DFT results

Formula	Symmetry	System	measured	Functional	Remark	Result
orthorhombic CuFeSi	Cmcm	under 16 GPa	-	PBEsol	-	density of states within about 0.4 eV of the Fermi level 0.522 states/eV per atom; largest spin moment on one atom 1.234 μB
trigonal BaGeV2O8	P-3m1	-	-	PBEsol	-	lowest optical phonon at the zone centre (negative if imaginary) -72.15 cm⁻¹; mean electronic relative permittivity 3.785; long-wavelength refractive index (mean over directions) 1.946; birefringence (extraordinary less ordinary index) -0.084
rhombohedral Ga6InP3As4	R3m	-	-	PBEsol	-	mean electron effective mass 0.05 electron masses
trigonal V6TeSe	P3	-	-	PBEsol	-	density of states within about 0.4 eV of the Fermi level 0.632 states/eV per atom
tetragonal Al4InP4As	I-4	-	-	rSCAN	doubtful	mean electron effective mass 0.33 electron masses
rhombohedral Zn7Sc6	R-3m	-	-	HSE06	-	formation energy -0.3 eV per atom
rhombohedral MnS	R-3m	in the MnSe lattice	-	PBEsol	-	net magnetic moment 0.0 μB per atom
rhombohedral AlScY2O6	R-3	+1.6% uniaxial strain parallel to [0001]	-	PBEsol	without LO-TO splitting	highest zone-center phonon frequency 703 cm⁻¹
Zr2Sn	P63/mmc	on the lattice of Ti2Sn	-	r2SCAN	-	bulk modulus 232 GPa
Ni2AgCuIn8	P422	-	-	PET-OMat-S (machine-learned potential)	-	formation energy -0.1 eV per atom
rhombohedral AlYCO	R-3m	-2.4% uniaxial strain parallel to [11-20]	-	LAK	-	calculated smallest direct gap 1.508 eV
Ba2Pt2Pd2Sb3	I-4m2	-	-	PBEsol	-	bulk modulus 86 GPa
orthorhombic MnFeSe3	Cmc21	-	-	HSE06	-	net magnetic moment 0.8 μB per atom
zinc-blende CdS	-	+2% uniaxial strain parallel to [110]	unstrained CdS (phase not stated): hole mass = 0.8 m_e (weighted average)	optB88-vdW	-	hole mass (harmonic mean over directions) 0.263 m_e; energy relative to the unstrained cell 1.401 meV/atom; uniaxial stress, positive in tension 0.852 GPa
In3B5N5P3	P3m1	-	-	LDA	-	density of states within about 0.4 eV of the Fermi level 0.319 states/eV per atom
cubic Ir2FeZn	Fm-3m	-	-	PET-OMat-S (machine-learned potential)	-	longitudinal speed of sound in a polycrystal 4.884 km/s; transverse speed of sound in a polycrystal 2.507 km/s; elastic Debye temperature 349.0 K
YRu3AlP	P-6m2	-	-	PET-OMat-S (machine-learned potential)	-	lowest optical phonon at the zone centre (negative if imaginary) 56.54 cm⁻¹
ZrPo	P63/mmc	-	-	LDA	doubtful	mean Fermi velocity 3.255 10⁵ m/s
orthorhombic Pb4Mn	Fmmm	+2% equibiaxial strain in (001)	-	r2SCAN	not the ground state	volume 31 Å³ per atom
triclinic Al3ScP4S12Se4	P1	-	-	PBEsol	-	onset of strong absorption (10 per μm) 2.656 eV; reflectance at 589 nm 26.29 %; refractive index at 589 nm 3.100; extinction coefficient at 589 nm 0.118; refractive index at 193 nm 2.038; extinction coefficient at 193 nm 1.742
cubic MnKCl3	Pm-3m	-2% equibiaxial strain in (111)	-	PBEsol+U	-	volume 25 Å³ per atom
WMoRuIr5	Pmm2	-	-	PET-OMAD-S (machine-learned potential)	-	bulk modulus 339 GPa
Pb2SnS3	Pmmn	-	-	WC	doubtful: it includes the strain energy of another functional's geometry	energy relative to the Immm structure 1.64 meV/atom
cubic Au3Cr	Pm-3m	-	-	r2SCAN	-	bulk modulus 138 GPa
trigonal Sr3Ga3Ge2TaO14	P321	+3% equibiaxial strain in (0001)	-	PBEsol	-	energy relative to the unstrained cell 10.97 meV/atom; mean in-plane stress, positive in tension 4.189 GPa
monoclinic LuLa3Te2SeS	Pm	-	-	HISS	-	calculated band gap 0.0 eV
rhombohedral Ni3Hf2Y2	R-3m	-	-	r2SCAN	-	volume 20 Å³ per atom
tetragonal Sr3BaS4	P4/mmm	-	-	LDA	doubtful	mean electron effective mass 0.42 electron masses
orthorhombic SnCd2GeAs4	Ama2	-	-	r2SCAN	-	formation energy -0.1 eV per atom
K2MoOCl5	I4mm	-3% uniaxial strain along [100]	-	PBEsol	-	net magnetic moment 0.1 μB per atom
wurtzite InP	P63mc	-	InP (F-43m): volume = 25.41 Å³/atom (diffraction)	GFN1-xTB (tight binding)	-	volume 27 Å³ per atom
monoclinic CoPbNaH6	Cm	-	-	PBEsol	-	mean distance from the Na site to its 9 nearest neighbours 2.397 Å